- antifluorite K2Te: PBE volume 46.8 Å^3/atom [measured: volume = 45.15 Å³/atom (diffraction)]
- PtPdSe2S2, two-dimensional crystal, uniaxial strain ε_xx = +1.5%, x ∥ shortest lattice vector: HSE06@PBE computed lowest direct bandgap 2.321 eV
- barium lead titanium oxide (BaPbTi2O6) (Imm2, #44): PBE0 computed lowest direct bandgap 4.789 eV
- lead iron titanium oxide (PbFe2TiO6) (R3, #146): r2SCAN computed lowest direct bandgap 1.434 eV
- ordered ZnS0.5Se0.5 (P3m1, #156), (0001) plane strained biaxially by +0.75%: HSE06@PBE computed lowest direct bandgap 2.767 eV
- Sc2Se2Te, two-dimensional crystal, biaxially strained in plane by +1.2%: HSEsol ionization energy 6.30 eV
- ordered ZrS0.25Se1.75, two-dimensional crystal: PBE ionization energy 5.68 eV
- Cs2AgCoF6 (Fm-3m): HSE06 net spin moment 0.40 μB/atom
- CuSbTe2 (R3m), at 4 GPa: PBE computed E_gap 0.00 eV
- strontium lead hafnium oxide (Sr2PbHf3O9) (P4/mmm, #123): MACE-MPA-0 (machine-learned potential) (remark: without LO-TO splitting) highest phonon wavenumber at q = 0 (without LO–TO splitting) 800 cm⁻¹
- MgZn6O7 (C2/m), -1.2% uniaxial strain along [010]: r2SCAN (remark: doubtful) direction-averaged hole mass m_h (harmonic mean) 0.883 m_e
- lithium manganese fluoride (Li2MnF6) (P-3m1, #164), (0001) plane strained biaxially by +2%: PBEsol unit cell dimension a 8.666 Å, lattice constant c 4.330 Å, density 3.233 g/cc, average nearest-neighbor distance 1.863 Å, shortest bond length from Li to its first coordination sphere 2.005 Å, maximum first-shell bond length around lithium 2.118 Å [measured: unstrained Li2MnF6 (P-3m1): a = 8.42, c = 4.59 Å (diffraction)]
- copper zinc sulfide (CuZnS2) (P3m1, #156), +3% biaxial strain in (0001), no Poisson relaxation: WC electronic density of states near the Fermi level (within about 0.2 eV) 0.507 states/eV per atom, Fermi velocity averaged over the Fermi surface 3.684 10⁵ m/s
- ordered Hf0.5Ti0.5Ge (Amm2, #38): PBE (remark: doubtful: it includes the strain energy of another functional's geometry) heat of formation -0.44 eV atom⁻¹
- CSi9 (Cm, #8), -2.4% [001] uniaxial strain: Tersoff (force field) strain energy 6.352 meV per atom, stress along the uniaxial loading direction (positive for tension) -4.817 GPa
- ErTiC4 (Pmmm): PET-OMat-S (machine-learned potential) bulk elastic modulus 183 GPa
- SiSn (P3m1), -1% biaxial strain in the (0001) plane: LDA effective mass of electrons 0.19 m_e
- Al2NP (R3m, #160), +0.8% [1-100] uniaxial strain: r2SCAN lattice constant c 17.35 Å, density 2.723 g/cc, average nearest-neighbor distance 2.027 Å, shortest bond length from Al to its first coordination sphere 1.897 Å, maximum first-shell bond length around aluminum 2.085 Å, strain averaged over the two transverse directions -0.183 %
- potassium iron arsenide (KFe2As2) (I4/mmm, #139): MACE-MPA-0 (machine-learned potential) volume 20.0 Å^3/atom
- ordered GaP0.4As0.6 (Cm, #8), +4.5% [100] uniaxial strain: PBE computed lowest direct bandgap 0.638 eV [measured: unstrained GaP0.4As0.6 (alloy, F-43m): band gap = 1.91 eV (300 K)]
- InGa2As3 (I-4m2), +2.4% biaxial strain in the (001) plane: PBEsol (remark: without LO-TO splitting) highest phonon wavenumber at q = 0 (without LO–TO splitting) 243 cm⁻¹
- HfSnSi2O8 (I-4m2, #119): PBE computed lowest direct bandgap 2.663 eV
- cadmium zinc oxide (CdZn2O3) (Cm, #8): HSE06@PBE computed lowest direct bandgap 1.761 eV
- Hf5C2N3 (R-3m, #166): AM05+SOC electronic density of states near the Fermi level (within about 0.2 eV) 0.229 states/eV per atom
- platinum bismuth telluride (Pt8Bi2Te) (P4/mmm, #123): SevenNet-0 (machine-learned potential) volume 18.8 Å^3/atom
- BiSbTe3 (Cm, #8), under an applied pressure of 1 GPa: PBE+D3(BJ) (remark: doubtful) electronic density of states near the Fermi level (within about 0.2 eV) 0.069 states/eV per atom
- barium niobium bismuth oxide (BaNb2Bi2O11) (R-3m, #166): PBE density 5.278 g/cc, average nearest-neighbor distance 2.036 Å, unit cell dimension a 5.897 Å, lattice constant c 28.74 Å, avg. NN distance at the Bi site (4 neighbors) 2.007 Å
- rocksalt CaS (Fm-3m, #225): PET-OMAD-S (machine-learned potential) volume 22.3 Å^3/atom [measured: volume = 23.03 Å³/atom (diffraction)]
- Na4TeO5 (P-1, #2), (001) plane strained biaxially by +3.6%: PBE+D3 computed E_gap 1.88 eV
- RuCoNiSi6 (P3m1): r2SCAN electronic density of states near the Fermi level (within about 0.2 eV) 0.321 states/eV per atom
- tantalum tungsten oxide (TaWO5) (Amm2, #38): LDA electronic density of states near the Fermi level (within about 0.2 eV) 0.446 states/eV per atom
- barium molybdenum sulfide (BaMoS4) (I41/a, #88), -3% [001] uniaxial strain: r2SCAN direction-averaged hole mass m_h (harmonic mean) 1.328 m_e, strain energy 2.595 meV per atom, stress along the uniaxial loading direction (positive for tension) -0.918 GPa